CuO (No. 131) by MACE-MPA-0 (machine-learned potential) => cell volume per atom 11.2 A^3/atom; vs measured: CuO (C2/c): volume 10.11 Å³/atom (diffraction)
Ti₂VS₂Se₄ (No. 156), [11̄00] axis strained uniaxially by +0.75% by LDA => N(E) within ~0.2 eV of EF 0.405 states/eV per atom, spin polarization near the Fermi level 11.15 %, maximum site-projected spin moment 0.866 Bohr magnetons
Li₂Mn₃AlO₈ (No. 13) by PBE+U => computed band gap on the k-point mesh, which may exceed the true gap (0 if below 0.1 eV) 0.62 eV
hexagonal Laves phase ScFe₂, biaxial ε∥ = -3%, (101̄0) plane by PBEsol => cell volume per atom 12.8 A^3/atom; vs measured: unstrained ScFe2 (Fd-3m): volume 14.53 Å³/atom (diffraction)